## CuP₂Si [I4̄2d, tetragonal], +1.2% biaxial strain in the (001) plane
LDA results
density of states N(E) averaged over approximately EF ± 0.2 eV: 0.559 states/eV per atom

## Ba₂O₆TiZr [P4mm, tetragonal], -2% uniaxial strain along [100]
HSE03 results
computed electronic band gap: 3.81 eV
measured: unstrained Ba2O6TiZr (alloy, Pm-3m): band gap = 3.3 eV (diffuse reflectance)

## Co₂Ni₃RuSi₃ [Amm2, orthorhombic]
RPBE results
remark: doubtful: it includes the strain energy of another functional's geometry
ΔHf: -0.37 eV atom⁻¹

## Al₂SSe, freestanding sheet, on the lattice of Ga2SeS
PBE+D3 results
computed electronic band gap: 1.95 eV

## 3C-CSi, +3% uniaxial strain along [110]
GW (G0W0 from PBE) results
computed electronic band gap: 1.91 eV
measured: unstrained CSi (3C, F-43m): band gap = 2.36 eV (298 K)

## ReZn [Pm3̄m, cubic], on the lattice of MnZn
PBEsol results
density of states N(E) averaged over approximately EF ± 0.2 eV: 0.724 states/eV per atom
average electron speed at the Fermi level: 6.315 10⁵ m/s

## BInNP [P6̄m2, hexagonal]
rev-vdW-DF2 results
ΔHf: 1.87 eV atom⁻¹

## AsCdNaO₄ [Pnma, orthorhombic]
HSEsol results
computed electronic band gap: 3.72 eV

## cubic diamond (C)
Tersoff (force field) results
polycrystalline transverse sound velocity: 12.75 km s⁻¹
Debye temperature derived from elastic moduli: 2317 K
measured: transverse speed of sound = 12.304 km/s (cubic, 0 K), Debye temperature = 1860 K (diamond)

## Al₃As₂P [P3m1, trigonal]
PBE+D3 results
effective mass of electrons: 0.33 m_e

## HfO₄Zr [Cmmm, orthorhombic]
r2SCAN results
remark: without LO-TO splitting
highest phonon wavenumber at q = 0 (without LO–TO splitting): 796 cm-1

## Pt2GeSi [Pmc21], -1% biaxial strain in the (001) plane
revTPSS results
density of states N(E) averaged over approximately EF ± 0.2 eV: 0.230 states/eV per atom

## AlCu [P6̄m2, hexagonal]
r2SCAN results
density of states N(E) averaged over approximately EF ± 0.2 eV: 0.221 states/eV per atom
average electron speed at the Fermi level: 8.548 10⁵ m/s

## BiNbS₂Se₂ [P3m1, trigonal]
PBE+D3(BJ) results
density of states N(E) averaged over approximately EF ± 0.2 eV: 0.795 states/eV per atom

## Al₂InN₄Sc [P4/mmm, tetragonal]
r2SCAN results
ΔHf: -1.00 eV atom⁻¹

## Sn3CGe2 [P3m1]
PET-OMat-S (machine-learned potential) results
remark: without LO-TO splitting
highest phonon wavenumber at q = 0 (without LO–TO splitting): 494 cm-1